First-principles data

Task: estimate the PET-MAD-S 1.6 (machine-learned potential) result for Ba3Ru2S7 [C2/m, monoclinic] (under an applied pressure of 1 GPa).
Answer: volume per atom 22.8 Å³ per atom

Q: What does MACE-MPA-0+D3(BJ) (machine-learned potential) give for InGaPAs [Cm, monoclinic]?
A: The volume per atom is 24.4 Å³ per atom.

Q: What does DFT-PBE give for rock-salt scandium monoantimonide [Fm-3m, cubic]?
A: The volume per atom is 25.6 Å³ per atom.
In experiments on it, the volume is 24.87 Å³/atom (diffraction).

Q: What does PET-OMat-S (machine-learned potential) give for TaNb2C3 [Immm]?
A: The volume per atom is 11.4 Å³ per atom.

Q: What does DFT-PBEsol give for YAlO3 [R-3c]?
A: The volume per atom is 10.0 Å³ per atom.
In the lab, YAlO3 (P63/mmc) shows a volume of 12.34 Å³/atom (diffraction).

Task: estimate the PET-OMat-S (machine-learned potential) result for La2Mg17 [R-3m, rhombohedral].
Answer: volume per atom 24.8 Å³ per atom
Experiment gives La2Mg17 (P63/mmc) a volume of 25.05 Å³/atom (diffraction).

Q: What does DFT-PBEsol give for InScO3 [R3c, rhombohedral] (under an applied pressure of 15 GPa)?
A: The volume per atom is 11.3 Å³ per atom.

Q: What does DFT-r2SCAN give for MnFe2Co [P-6m2, hexagonal] (remark: doubtful)?
A: The volume per atom is 12.4 Å³ per atom.